Computed values

When Cr2HfMo4Nb (P4/mmm, tetragonal) (same cell size and shape as HfNbW2Mo4) is calculated with rSCAN (remark: doubtful: the average over energy may be far from the value at the Fermi level itself, and can even change the other way), the density of states N(E) averaged over approximately E_F ± 0.2 eV is 0.730 states/eV per atom. We ran MACE-MPA-0 (machine-learned potential) on O6Pb2SbSc (P4/mmm, tetragonal) (+1.2% biaxial strain parallel to (100)) and found that its mean atomic volume is 14.0 Å³/atom. We ran DFT (LDA) on Sn2SSe (P4/mmm) (+1.6% uniaxial strain along [100], other dimensions held) and found that its calculated energy band gap is 0.00 eV. When cobalt blue (Al2CoO4) (+1.2% biaxial strain parallel to (001)) is calculated with PBE+U, the largest local magnetic moment (spin contribution) is 2.724 μB. In the lab, unstrained Al2CoO4 (spinel, Fd-3m) shows an ordered moment of 2.4 μB (powder, for Co, 1.6 K, zero-field 59Co NMR with measured hyperfine coupling). When delafossite AlCuO2 (R-3m, rhombohedral) is calculated with DFT (r2SCAN), the CBM effective mass is 0.72 m_e. We ran DFT (PBE) on Sc2InGaN4 (I4/mmm) (+1.5% biaxial strain in the (001) plane) and found that its perpendicular strain ε_⊥ along the (001) normal is -1.216 %. When Al2GaInN4 (Pm, monoclinic) (uniaxial [100] strain of +1.5%, laterally clamped) is calculated with DFT (PBEsol) (remark: without LO-TO splitting), the ω_max(Γ) is 703 1/cm. When ordered Ta0.25Nb0.75C (Pmmm, orthorhombic) (uniaxial [001] strain of +3%, laterally clamped) is calculated with DFT (PBE), the density of states N(E) averaged over approximately E_F ± 0.2 eV is 0.358 states/eV per atom.